Simulation summary

| Crystal | Symmetry | Case | Theory | Remark | Result | expt. |
|---|---|---|---|---|---|---|
| Ag2CdS2Se2Sn | Fmm2 | - | DFT (r2SCAN) | - | electron band mass 0.08 m_e | - |
| B2O4Sr | Cccm | on the lattice of CaB2O4 | hybrid DFT (HSE06) | - | calculated energy band gap 7.55 eV | - |
| intermetallic NaZrRhSn | F-43m | - | HISS | - | calculated energy band gap 1.51 eV | - |
| Ag2BaS2Se2Sn | C2 | +1% biaxial strain in the (001) plane | DFT (PBEsol) | - | strain-induced change in total energy 0.784 meV/atom; mean in-plane stress σ_∥ (positive = tensile) 0.482 GPa | - |
| As3Be2PSn2 | C2 | - | rMS-RPBEl | - | mean atomic volume 22.0 Å3/atom | - |
| 27R-CSi | R3m | +0.8% biaxial strain in the (0001) plane | MACE-MPA-0+D3(BJ) (machine-learned potential) | - | mean atomic volume 10.5 Å3/atom | unstrained CSi (27-layer polytype, R3m): volume = 10.34 Å³/atom (diffraction) |
| MgNOSc | P4/mmm | - | hybrid DFT (HSE06) | - | mean atomic volume 10.6 Å3/atom | - |
| O3Te | Pnna | - | PET-OMAD-S+D3(BJ) (machine-learned potential) | - | mean atomic volume 13.5 Å3/atom | O3Te (R-3c): volume = 11.27 Å³/atom (diffraction) |
| GeSeSnTe | Pmn21 | - | rVV10 | - | formation energy from the elements -0.27 eV atom⁻¹ | - |
| L12 CoNi3 | Pm-3m | +0.8% biaxial strain in the (001) plane | PET-OMat-S (machine-learned potential) | - | lowest Γ-point phonon frequency excluding acoustic modes (imaginary reported as negative) 192.0 cm^-1 | - |
| rubidium zinc gallium bromide (RbZnGaBr6) | P312 | - | DFT (r2SCAN) | - | D_calc 3.868 g cm⁻³; mean nearest-neighbour distance 2.657 Å; lattice parameter a 6.671 Å; c-axis lattice parameter 7.796 Å; Ga-site bond length averaged over the 6 nearest neighbours 2.551 Å | - |
| intermetallic MoAgGa2 | P4/mmm | - | hybrid DFT (HSE06) | - | formation energy from the elements 0.05 eV atom⁻¹ | - |
| O11SbScTi4 | Cm | - | DFT (r2SCAN) | doubtful | electron band mass 1.50 m_e | - |
| tantalum titanium carbide (Ta3TiC2) | Pm | - | DFT (LDA) | - | electronic DOS in a window of about ±0.2 eV centered on the Fermi energy 0.685 states/eV per atom | - |
| Fe2PSiSr | I4mm | - | DFT (r2SCAN) | - | electronic DOS in a window of about ±0.2 eV centered on the Fermi energy 0.677 states/eV per atom | - |
| strontium calcium magnesium oxide (SrCa2MgO4) | Cmmm | - | hybrid DFT (HSE06) | doubtful: it includes the strain energy of another functional's geometry | Ca3MgO4–Sr3MgO4 mixing energy (Cmmm endmembers as reference) -4.562 meV/atom | - |
| copper zinc lead selenide (Cu2ZnPbSe4) | I-4 | at 6 GPa | PET-OMat-S (machine-learned potential) | - | mean atomic volume 22.5 Å3/atom | - |
| Li2PbTe3 | Imm2 | - | DFT (r2SCAN) | without LO-TO splitting | maximum zone-center phonon frequency (no LO-TO splitting) 334 cm^-1 | - |
| Cs4F3I | Pm-3m | - | PBE0 | - | calculated energy band gap 5.99 eV | - |
| tungsten vanadium telluride (WVTe4) | R3m | - | TM | - | net magnetization 0.16 μB/atom | - |
| Al2AsIn3P4 | R3m | - | DFT (r2SCAN) | - | directional harmonic mean hole mass ⟨1/m_h*⟩⁻¹ 0.255 m_e | - |
| OSSn | P21212 | - | rVV10 | - | lowest Γ-point phonon frequency excluding acoustic modes (imaginary reported as negative) 47.98 cm^-1 | - |
| CdMgSSe | Pmm2 | -0.8% biaxial strain in the (010) plane | BEEF-vdW | - | strain-induced change in total energy 0.975 meV/atom; mean in-plane stress σ_∥ (positive = tensile) -0.627 GPa | - |
| YNiHgSi2 | I-4m2 | - | mBEEF | - | mean atomic volume 17.1 Å3/atom | - |
| CdPb3STe3 | Amm2 | - | PET-OMAD-S (machine-learned potential) | - | arithmetic mean of the Voigt and Reuss shear moduli 14.94 GPa; aggregate Young's modulus Y (VRH) 38.28 GPa; ν (Hill average) 0.281; longitudinal wave velocity of the polycrystalline aggregate 2.551 km s⁻¹; shear sound speed (polycrystalline) 1.407 km s⁻¹; θ_D^el 147.7 K | - |
| In2PSb | R3m | at 6 GPa | DFT (PBEsol) | - | mean atomic volume 27.2 Å3/atom | - |
| LaNbO8Si2 | I-4 | - | hybrid DFT (HSE06) | - | calculated E_g (direct) 3.922 eV | - |
| magnesium mercury telluride (Mg3HgTe4) | P-43m | - | hybrid DFT (HSE06) | - | calculated energy band gap 1.96 eV | - |
| KRbNa2ZrTe4 | P2 | - | hybrid DFT (HSE06) | - | Na-site bond length averaged over the 4 nearest neighbours 3.080 Å | - |
| Lu2Si2O7 | Fd-3m | - | MACE-MPA-0 (machine-learned potential) | - | bulk modulus B_0 224 GPa | - |
| Al2NP | P3m1 | -1% biaxial strain in the (0001) plane | DFT (PBEsol) | - | strain-induced change in total energy 2.061 meV/atom; mean in-plane stress σ_∥ (positive = tensile) -2.188 GPa | - |
| GeNi2PdPtSi | P4mm | - | MACE-MPA-0 (machine-learned potential) | - | arithmetic mean of the Voigt and Reuss shear moduli 36.23 GPa; aggregate Young's modulus Y (VRH) 101.4 GPa; elastic stiffness coefficient c11 189.8 GPa; elastic stiffness coefficient c12 162.4 GPa; elastic stiffness coefficient c13 133.9 GPa; elastic stiffness coefficient c33 274.6 GPa | - |